Calculated properties

Ba2PbAs2O8 in P1 | GGA-PBEsol | atomic volume: 15.5 Å³ per atom
ordered Si$_{0.5}$Ge$_{0.25}$Sn$_{0.25}$ in Cm, #8 | rev-vdW-DF2 | atomic volume: 24.7 Å³ per atom
YScInN3 in I4mm | PET-OMat-S (machine-learned potential) | atomic volume: 13.2 Å³ per atom
AgGeSc in P-62m, #189 | GGA-PBEsol | atomic volume: 17.8 Å³ per atom
ordered In$_{0.5}$Ga$_{0.5}$P in Pmn2$_1$, #31 | GGA-PBEsol | atomic volume: 22.6 Å³ per atom
C54 TiSi2 in Fddd | PET-MAD-S 1.6 (machine-learned potential) | atomic volume: 13.9 Å³ per atom; vs expt.: volume 14.14 Å³/atom (diffraction)
MgO$_6$Zn$_5$ in P-4m2, #115 | GGA-PBE | atomic volume: 15.1 Å³ per atom
CsCl-type AuY | CHGNet 0.3.0 (machine-learned potential) | atomic volume: 23.6 Å³ per atom; vs expt.: volume 22.54 Å³/atom (diffraction)
In$_4$S$_2$SeTe in Cm, #8 | r2SCAN+D3(BJ) | atomic volume: 29.9 Å³ per atom
ordered InSe$_{0.5}$S$_{0.5}$ in R3m, #160 | PBE+D3(BJ) | atomic volume: 27.4 Å³ per atom
I$_2$N$_2$NbW in Cm, #8 | PBE+D3(BJ) | atomic volume: 18.1 Å³ per atom
LiSr$_3$ in Fm-3m, #225 | PET-OMAD-S (machine-learned potential) | atomic volume: 44.9 Å³ per atom
Rb2AgSbI6 in P4/mmm | PET-MAD-S 1.6 (machine-learned potential) | atomic volume: 43.5 Å³ per atom
zinc-blende GaP in F-43m | GGA-PBE | atomic volume: 20.8 Å³ per atom; vs expt.: volume 20.24 Å³/atom (diffraction)
orthorhombic tridymite (O$_2$Si) in C222$_1$, #20 | Tersoff (force field) | atomic volume: 15.7 Å³ per atom; vs expt.: volume 15.08 Å³/atom (diffraction)
BaO$_6$SnSrTi in I-4, #82 | rigid-ion Morse (force field) (remark: doubtful) | atomic volume: 13.1 Å³ per atom
BaSrPb6 in Fm-3m | r²SCAN | atomic volume: 32.3 Å³ per atom
C in Fd-3m | LDA | atomic volume: 5.5 Å³ per atom; vs expt.: volume 5.67 Å³/atom (293 K, diffraction)
ordered W$_{0.8}$Mo$_{0.2}$ in Fmmm, #69 | EAM (force field) | atomic volume: 15.8 Å³ per atom
Cd$_2$ClP in R3m, #160 | r2SCAN+D4 | atomic volume: 27.5 Å³ per atom
SnBiSbTe4 in R3m | rev-vdW-DF2 | atomic volume: 33.4 Å³ per atom
SSeTa$_2$Te$_6$W$_2$ in Pm, #6 | WC | atomic volume: 24.1 Å³ per atom
stage-2 C$_{12}$Li | LDA | atomic volume: 8.3 Å³ per atom
In5GaSe6 in Cm | PET-OMAD-S+D3(BJ) (machine-learned potential) | atomic volume: 26.6 Å³ per atom
GeO$_4$Ti in Cmmm, #65 | GGA-PBE | atomic volume: 10.3 Å³ per atom
3R-MoTe$_2$ in R3m, #160 | LDA | atomic volume: 23.9 Å³ per atom; vs expt.: MoTe2 (P63/mmc): volume 24.96 Å³/atom (diffraction)
W2Se3S in Cm | r2SCAN+D3(BJ) | atomic volume: 20.0 Å³ per atom
2H-TaS2 in P63/mmc | vdW-DF-cx | atomic volume: 19.0 Å³ per atom; vs expt.: volume 19.18 Å³/atom (diffraction)
GeSiCSn in P3m1 | PET-OMat-S (machine-learned potential) | atomic volume: 19.0 Å³ per atom
Pb4SSeTe2 in P-1 | r²SCAN | atomic volume: 31.1 Å³ per atom
ordered InTe$_{0.5}$Se$_{0.5}$ in R3m, #160 | LDA | atomic volume: 31.1 Å³ per atom
SrZrO3 in Pnma | SevenNet-l3i5 (machine-learned potential) | atomic volume: 14.3 Å³ per atom; vs expt.: volume 13.79 Å³/atom (diffraction)